First-principles data

molybdenum sulfide selenide (MoSeS) [C2/m] / r²SCAN+D3(BJ) / computed band gap 0.98 eV [observed: MoSeS (P3m1): optical gap = 1.68 eV (film, 1 layer, photoluminescence)]
Cd2PCl, (11-20)-oriented slab, slab thickness of about 9 Å, indexed in the ordered cell, P atoms nearest the surface replaced with As / HSE06@PBE / computed band gap 1.59 eV
rhombohedral lithium niobate [R3c], (11-20) face, 7.7 Å thick layer / PBEsol / computed band gap 2.87 eV [observed: bulk LiNbO3 (R3c): band gap = 4.19 eV (ultraviolet reflectivity)]
zirconium disulfide (ZrS2) [P2_1/c] / HSE06@PBE / computed band gap 1.55 eV [observed: ZrS2 (phase not stated): band gap = 1.7 eV (bulk)]
strontium magnesium fluoride (SrMgF4) [Cmc2_1], (010) face, 14.7 Å thick layer / PBE0@PBE / computed band gap 9.20 eV
K2TaNbO6 [P4/mmm] / mBJ / computed band gap 2.70 eV [observed: KTa0.5Nb0.5O3 (alloy): band gap = 3.6 eV]
InGaAlN3 [P3m1], (11-20) face, 4.9 Å thick layer / HSE06@PBE / computed band gap 1.68 eV
cesium peroxide (CsO) [Immm], (010) face, 6.4 Å thick layer / HSE06@PBE / computed band gap 2.57 eV